Compound, Space group, System, measured, Method, Remark, Result
Pt2CoTi3GeSi2, Amm2, -, -, PET-OMat-S (machine-learned potential), -, polycrystalline transverse sound velocity 2.941 km s⁻¹; Θ_D (elastic) 399.7 K
TaHf3Se7Te, P3m1, "neutral Se vacancy defect (Vac_Se) (site 7 of 7), vs. pure elements, 36 atoms/cell", -, PBE, doubtful: it includes the strain energy of another functional's geometry, formation enthalpy 3.25 eV
NiAs-type SnIr, -, -, a = 3.99 Å (NiAs type), PBE, -, lattice constant a 4.026 Å; c-axis lattice parameter 5.647 Å; calculated density 13.03 g/cm^3; average nearest-neighbour interatomic distance 2.719 Å; closest atom–atom distance 2.719 Å
AlGaIn4P6, P1, "Pb dopant on an In site (Pb_In) (site 1 of 4), sublattice concentration 1/16", -, vdW-DF2, doubtful: it includes the strain energy of another functional's geometry, ΔE_sub 1.31 eV
Co4YB, P6/mmm, "Hf dopant on an Y site (Hf_Y) (20-fold site), sublattice concentration 1/6", -, r²SCAN, doubtful: it includes the strain energy of another functional's geometry, ΔE_sub 0.10 eV
Co2Fe (001) surface, Cmcm, film 6.1 angstroms in thickness, -, PBEsol, -, surface energy per unit area 2.44 J/m^2
Cd4MgS4Te, I-4m2, -, -, HSE06, -, theoretical smallest direct gap 1.569 eV
SnGeSb4Se8, -, sheet, -, PBEsol, doubtful, vacuum work function 5.45 eV
Ga8Se5S3, Cm, -, -, HSE06@PBE, -, theoretical smallest direct gap 1.795 eV
TiHfS2Se2, -, sheet, -, r²SCAN, -, CBM depth below vacuum 5.51 eV
AlCoW (0001) surface, P3112, film 10.7 angstroms in thickness, -, PBE, doubtful: it includes the strain energy of another functional's geometry, surface energy per unit area 1.62 J/m^2
MnP-type iridium monosilicide (001) surface, -, film 9.4 angstroms in thickness, IrSi (Pnma): work function = 5.08 eV (photoemission in UHV), PBEsol, -, vacuum work function 4.84 eV
NiPdGe (001) surface, P4/nmm, film 6.2 angstroms in thickness, -, PBEsol, -, vacuum work function 4.49 eV
GeSi3O8, Pmmm, "neutral O vacancy defect (Vac_O) (site 3 of 4), vs. pure elements, 36 atoms/cell", -, PBE, -, formation enthalpy 4.51 eV
ferroelectric lithium niobate, -, "Mn dopant on a Li site (Mn_Li), sublattice concentration 1/8", -, PBE, "doubtful: the moment doesn't fit the electron count, so bands are partly filled on this k-mesh", net μ_spin per cell 4.601 μ_B; maximum spin magnetic moment on a single atom 4.296 μ_B
GaAl2In9Se12, P31m, -, -, PBE+D3(BJ), -, CBM effective mass 0.10 m0